Simulation summary

| Crystal | Space group | Case | Method | Remark | Average volume per atom [A^3/atom] | expt. |
|---|---|---|---|---|---|---|
| hexagonal ZnTe | #181 | (11-20) biaxial strain, ε = +2.4% | GGA-PBEsol | - | 26 | unstrained ZnTe (F-43m): volume = 28.08 Å³/atom (diffraction) |
| orthorhombic Ba2MgO3 | #71 | - | rigid-ion Morse (force field) | - | 17 | - |
| MgSnF6 | P312 | - | PET-MAD-S 1.6 (machine-learned potential) | - | 12 | - |
| InGaAl4P6 | P3m1 | -1% biaxial strain in the (0001) plane | MS0 | - | 21 | - |
| cubic RuCu2Ag | #216 | - | GGA-PBEsol | - | 14 | - |
| monoclinic Zr2TaN3 | #12 | - | r²SCAN | - | 12 | - |
| Ba2GaAl | R3m | - | r²SCAN | - | 41 | - |
| orthorhombic Lu2Mn3NiGa4 | #21 | - | r²SCAN | not the ground state; doubtful | 17 | - |
| orthorhombic TiSe2 | #60 | (001) biaxial strain, ε = -1.6% | r²SCAN | - | 22 | unstrained TiSe2 (P-3m1): volume = 21.80 Å³/atom (diffraction) |
| tetragonal TiZr4 | #87 | - | r²SCAN | - | 22 | - |
| rhombohedral K3TaSeTe3 | #160 | - | PET-OMat-S (machine-learned potential) | - | 39 | - |
| W4S3Se5 | P3m1 | - | HSE06+D3(BJ) | - | 18 | - |